DFT results

| Formula | Space group | Case | Method | Remark | Result | expt. |
|---|---|---|---|---|---|---|
| Hg4ZnSe2Te3 | Imm2 | - | r2SCAN meta-GGA | without LO-TO splitting | highest zone-center phonon frequency 179 cm-1 | - |
| Ca3N2 | P-3m1 | +2.4% biaxial strain in the (10-10) plane | DFT (PBEsol) | - | volume 17.2 Å³/atom | - |
| w-boron nitride | P63mc | sheared by +2.25% between the [1-100] and [11-20] axes | DFT-LDA | - | theoretical smallest direct gap 8.043 eV | BN (hexagonal layered, P63/mmc): smallest direct gap 6.36 eV (film, 300 K, photocurrent excitation spectroscopy) |
| pyrite-type ruthenium ditelluride | - | at 2 gigapascals | HSE06 hybrid DFT | - | theoretical smallest direct gap 1.003 eV | - |
| Eu4AgAs | Cmmm | - | rVV10 | - | density 7.020 g/cm³; mean distance to the nearest neighbour 3.215 Å; lattice constant a 5.307 Å; lattice constant b 13.26 Å; lattice constant c 5.317 Å; mean distance from the Eu site to its 3 nearest neighbours 3.217 Å | - |
| Hf1 Pt1 Rh1 Si1 | I-4m2 | - | PET-OMat-S (machine-learned potential) | - | volume 15.6 Å³/atom | - |
| Ag1 Au1 Pd1 Y1 | I-4m2 | - | PET-MAD-S 1.6 (machine-learned potential) | - | volume 19.0 Å³/atom | - |
| Pt3 S5 Te1 | Cm | +3% strain applied along the [010] axis | r2SCAN+D3(BJ) | - | lattice constant a 11.79 Å; lattice constant b 3.737 Å; lattice constant c 8.181 Å; density 8.139 g/cm³; mean distance to the nearest neighbour 2.416 Å; shortest distance from Pt to its first shell of neighbours 2.358 Å | - |
| Pb1 Se2 Sn1 | P4/mmm | - | r2SCAN+SOC | - | volume 28.2 Å³/atom | - |
| Co4 Ni1 Ta1 | F-43m | - | r2SCAN+rVV10 | - | formation energy -0.05 eV/atom | - |
| S2 Sn2 Te1 | C2/m | - | HSEsol | - | theoretical band gap 0.00 eV | - |
| As3 P5 Re2 | P1 | - | r2SCAN meta-GGA | without LO-TO splitting | highest zone-center phonon frequency 481 cm-1 | - |
| Mo1 Si4 V1 | C2/m | fixed TaMoSi4 cell | r2SCAN meta-GGA | - | mean distance to the nearest neighbour 2.620 Å; mean distance from the V site to its 10 nearest neighbours 2.630 Å | - |
| Cd1 Se2 Te3 Zn4 | R3m | - | HSE06 hybrid DFT | - | volume 27.8 Å³/atom | - |
| CaNiSi2 | R-3m | - | DFT (PBEsol) | - | elastic constant C13 42.78 GPa; elastic constant C33 110.7 GPa; elastic constant C44 50.40 GPa; Drude plasma energy (mean over directions) 4.900 eV; Drude plasma energy (in the basal plane) 5.324 eV; Drude plasma energy (along c) 3.914 eV | - |
| two-layer pseudowollastonite (calcium metasilicate) | - | +1.2% strain applied along the [001] axis | DFT (PBEsol) | - | static dielectric constant 10.5 | unstrained CaSiO3 (α, C2/c): static permittivity 6.82 (ceramic, microwave frequency) |
| Al3 In2 Rh1 Y3 | P-62m | - | DFT (PBEsol) | - | elastic constant C44 77.30 GPa; Poisson's ratio (Hill average) 0.233; longitudinal speed of sound in a polycrystal 5.202 km/s; transverse speed of sound in a polycrystal 3.069 km/s; elastic Debye temperature 365.5 K | - |
| Ca1 F6 V1 Zn1 | P312 | +2.4% (0001) biaxial strain | HSE06 hybrid DFT | - | theoretical band gap 2.89 eV | - |
| Ca2 Cu2 Ge1 Si1 | P-6m2 | fixed Ca2Zn2SiGe cell | HSE12+SOC | without LO-TO splitting | highest zone-center phonon frequency 259 cm-1 | - |
| orthorhombic perovskite bismuth indate | Pna21 | - | MACE-MPA-0 (machine-learned potential) | - | formation energy -1.54 eV/atom | - |
| Ga1 Si1 Ti1 | Cmcm | at 12 gigapascals | r2SCAN meta-GGA | - | density of states within about 0.2 eV of the Fermi level 0.440 states/eV per atom | - |
| Mg3 S5 Sn3 Te1 | P3m1 | - | MACE-MPA-0 (machine-learned potential) | without LO-TO splitting | highest zone-center phonon frequency 344 cm-1 | - |
| Ba3 O1 S2 | P-3m1 | +0.8% strain applied along the [1-100] axis | r2SCAN meta-GGA | - | volume 28.7 Å³/atom | - |
| Ge1 Ru3 Si3 Zr2 | Amm2 | fixed Zr2Ru3PdSi3 cell | HSE12 | - | theoretical band gap 0.00 eV | - |